First-principles data

Compound & Space group & Case & Method & Volume per atom [A^3/atom] & observed \\
\hline
dinickel orthosilicate (Ni2SiO4) & Fd-3m & - & r2SCAN meta-GGA & 9.3 & volume = 9.30 Å³/atom (296 K, diffraction) \\
magnesium titanium trioxide (MgTiO3) & R-3c & - & r2SCAN meta-GGA & 10.2 & MgTiO3 (R-3): volume = 10.26 Å³/atom (diffraction) \\
NbTi3C4 & I4/mmm & - & r2SCAN meta-GGA & 10.4 & - \\
Be17Pd2 & P-6m2 & - & r2SCAN meta-GGA & 8.7 & - \\
potassium tetratitanate (K2Ti4O9) & C2/c & - & r²SCAN+U & 13.4 & - \\
beryllium diphosphide (BeP2) & P21 & - & HSE06 hybrid DFT & 16.1 & - \\
Nb3AlC2 & P63/mmc & - & r2SCAN meta-GGA & 13.4 & - \\
KCuThS3 & Cmcm & - & r²SCAN+rVV10 & 24.4 & - \\
CaLiBr3Cl2 & Ima2 & - & HSEsol & 28.1 & - \\
CuLu3O6 & P-1 & - & r²SCAN+U & 12.2 & - \\
CdHg5S6 & P31m & - & HSE06 hybrid DFT & 25.9 & - \\
alpha-Zr2N2S & - & - & HSE06 hybrid DFT & 14.4 & volume = 14.43 Å³/atom (diffraction) \\
Pt3Ba4Si16P4 & R3c & spin polarization neglected & r²SCAN+rVV10 & 20.1 & - \\
Sc5O4N & R-3m & - & r2SCAN meta-GGA & 11.1 & - \\
ordered W0.5Mo0.5GeAs & Cm & - & HSE06 hybrid DFT & 16.6 & - \\
AlGaO3 & I-4m2 & - & r2SCAN meta-GGA & 9.8 & - \\
KB12N15 & P1 & - & r²SCAN+rVV10 & 10.8 & - \\
ordered Nb3Sn0.25Ge0.75 & Fm-3 & - & r2SCAN meta-GGA & 17.4 & - \\
phosphorus(III) fluoride (PF3) & Cm & spin polarization neglected & r²SCAN+rVV10 & 15.8 & - \\
TiKOF3 & Ama2 & - & r²SCANh & 15.0 & - \\
(NO)F·3HF & Cc & - & r²SCAN+rVV10 & 10.0 & - \\
W3Ta2Si10 & C2/m & - & r2SCAN meta-GGA & 13.8 & - \\
PdRb6Ge4Cl24 & C2/m & - & r2SCAN meta-GGA & 30.8 & - \\
Ti5K2O11 & C2/m & - & r²SCAN+U & 13.8 & - \\